First-principles data

compound & space group & system & method & remark & result & experiment \\
\hline
orthorhombic KMgP & Cmme, orthorhombic & Ca substituting for K, under -4.5% of biaxial strain in the (110) plane (on the ordered crystal's own axes), 1 in 8 & r²SCAN & - & substitution energy 0.91 eV & - \\
orthorhombic VGeSn(010) slab & Fdd2, orthorhombic & 11.2 Å film & GGA-PBE & - & average DOS within approximately ±0.2 eV of the Fermi level 0.892 states/eV per atom; spin polarisation of the electronic states near the Fermi level 14.22 %; highest spin magnetic moment among all atomic sites 1.611 μ_B & - \\
triclinic YLaSiGeO$_{7}$ & P1, triclinic & - & HSE & doubtful: it includes the strain energy of another functional's geometry & mixing enthalpy with respect to C2 YLaSi$_{2}$O$_{7}$ and C2 YLaGe$_{2}$O$_{7}$ 5.083 meV/atom & - \\
orthorhombic TiSi(010) slab & Cmmm, orthorhombic & 8.4 Å film & GGA-PBE & - & work function 3.60 eV & - \\
Hf4CN3 & R-3m & P substituting for N (site 1 of 2), 1 in 12 & r2SCAN+rVV10 & doubtful: it includes the strain energy of another functional's geometry & substitution energy 3.55 eV & - \\
BaTiO3 & Pm & - & GGA-PBE & - & calculated width of the largest electronic gap close to E$_{F}$ 2.130 eV; calculated occupied-unoccupied gap 2.130 eV & BaTiO3 (tetragonal, P4mm): band gap = 3.26 eV (298 K) \\
trigonal Hg$_{6}$Se$_{5}$Te & P3m1, trigonal & neutral Hg monovacancy (site 3 of 6), 36-atom cell & r²SCAN & - & avg. 1NN radial relaxation around the defect (+ outward, − inward) -0.175 Å; greatest distance moved by any host atom 0.272 Å & - \\
MoSeTe & - & sheet & GGA-PBE & doubtful & valence band maximum below the vacuum level 5.50 eV & - \\
rhombohedral ordered Na$_{0.5}$Li$_{0.5}$NbO$_{3}$ & R3, rhombohedral & H substituting for O (4-fold site), 1 in 24 & r²SCAN & - & lattice constant a 5.345 Å; lattice constant c 13.82 Å; mean dopant-site bond length (CN = 4) 2.188 Å; ΔV$_{atom}$/V$_{atom}$ -0.224 % & - \\
orthorhombic ordered Hf$_{0.75}$Ti$_{0.25}$O$_{2}$ & Immm, orthorhombic & - & r2SCAN+rVV10 & - & directional harmonic mean hole mass ⟨1/m$_{h}$*⟩⁻¹ 1.955 mₑ & - \\
monoclinic SnSi$_{5}$C$_{3}$Ge$_{3}$ & Pm, monoclinic & Al substituting for Si (site 3 of 5), 20% Al & LAK & doubtful: the average over energy may be far from the value at the Fermi level itself, and can even change the other way & average DOS within approximately ±0.4 eV of the Fermi level 0.069 states/eV per atom & - \\
monoclinic ordered Sn$_{0.375}$Ge$_{0.625}$ & Cm, monoclinic & - & GGA-PBEsol & - & average DOS within approximately ±0.4 eV of the Fermi level 0.179 states/eV per atom & - \\
orthorhombic ordered Ga$_{0.2}$Al$_{0.8}$Sb & Imm2, orthorhombic & - & PBE0@PBE & - & calculated minimum vertical band gap 2.297 eV & Ga0.2Al0.8Sb (alloy, F-43m): band gap = 1.49 eV (300 K, cast ingot, p-type 8.6e17 to 2.8e18 cm-3, optical) \\
W2Mo2Te5SSe2 & Cm & neutral Te vacancy (site 5 of 5), 24-atom cell, from the pure elements & PET-MAD-S 1.6 (machine-learned potential) & doubtful: it includes the strain energy of another functional's geometry & formation energy E$_{f}$ 2.16 eV & - \\
GaAl2As3 & P3m1 & (11-20) surface, 10.1 Å film & DFT-LDA & - & calculated minimum vertical band gap 1.081 eV & - \\
Bi4S3Te3 & C2/m & - & PBE+D3(BJ) & - & average volume per atom 30.2 Å³ per atom & - \\
trigonal HgSiN$_{2}$ & P3m1, trigonal & - & PET-OMat-S (machine-learned potential) & - & average volume per atom 12.8 Å³ per atom & - \\
WGe2 & I4/mmm & neutral Ge vacancy, 48-atom cell & GGA-PBEsol & - & avg. 1NN radial relaxation around the defect (+ outward, − inward) -0.070 Å; greatest distance moved by any host atom 0.377 Å & - \\
tetragonal YCuAsP(100) slab & P4/nmm, tetragonal & 7.6 Å film & r²SCAN & - & average DOS within approximately ±0.2 eV of the Fermi level 0.334 states/eV per atom & - \\
tetragonal NiFe & P4mm, tetragonal & - & MACE-MPA-0 (machine-learned potential) & - & average volume per atom 11.5 Å³ per atom & NiFe (P4/mmm): volume = 11.49 Å³/atom (diffraction) \\
SnZnTe2 & R3m & sheet, 3 layers & MACE-MPA-0+D3(BJ) (machine-learned potential) & - & energy of cleavage 0.38 J/m2 & - \\
tetragonal ordered Hf$_{0.5}$Zr$_{0.5}$SiO$_{4}$ & I-4m2, tetragonal & Nb substituting for Hf, 1 in 4 & GGA-PBE & doubtful & highest spin magnetic moment among all atomic sites 0.545 μ_B & - \\
tetragonal SrCu$_{2}$Sb$_{2}$ & P4/nmm, tetragonal & - & GGA-PBEsol & - & average DOS within approximately ±0.4 eV of the Fermi level 0.281 states/eV per atom & - \\
trigonal In$_{6}$N$_{5}$P & P3m1, trigonal & Sn substituting for In (site 6 of 6), 16.7% Sn & PBE+D3 & - & average DOS within approximately ±0.4 eV of the Fermi level 0.154 states/eV per atom & - \\
cation-ordered wurtzite Zn$_{3}$WN$_{4}$ & - & - & PET-OMat-S (machine-learned potential) & - & average volume per atom 12.6 Å³ per atom & - \\
reidite (ZrSiO4) & I41/a & V substituting for Zr, 1 in 4 & GGA-PBEsol & - & lattice constant a 4.699 Å; lattice constant c 10.28 Å; mean dopant-site bond length (CN = 8) 2.108 Å; ΔV$_{atom}$/V$_{atom}$ -3.279 % & - \\
rhombohedral InGaO$_{3}$(0001) slab & R-3, rhombohedral & 9.4 Å film & PBE0@PBE & - & E$_{vac}$ − E$_{CBM}$ 3.85 eV & - \\
zinc-blende SiC & - & Ga substituting for Si, 1 in 16 & r²SCAN & doubtful: it includes the strain energy of another functional's geometry & substitution energy 2.63 eV & - \\
hexagonal close-packed Ru & - & - & PBE+SOC & - & average DOS within approximately ±0.2 eV of the Fermi level 0.809 states/eV per atom & - \\
β′-ZnAg & Pm-3m, cubic & neutral B interstitial, 32-atom cell & GGA-PBE & - & greatest distance moved by any host atom 0.449 Å & - \\
NiAs-type SnCu & P63/mmc & neutral Cu vacancy, 32-atom cell & r²SCAN & - & average DOS within approximately ±0.4 eV of the Fermi level 0.298 states/eV per atom & - \\
trigonal Ga$_{5}$BAs$_{6}$ & P31m, trigonal & - & MACE-MPA-0 (machine-learned potential) & - & average volume per atom 22.0 Å³ per atom & - \\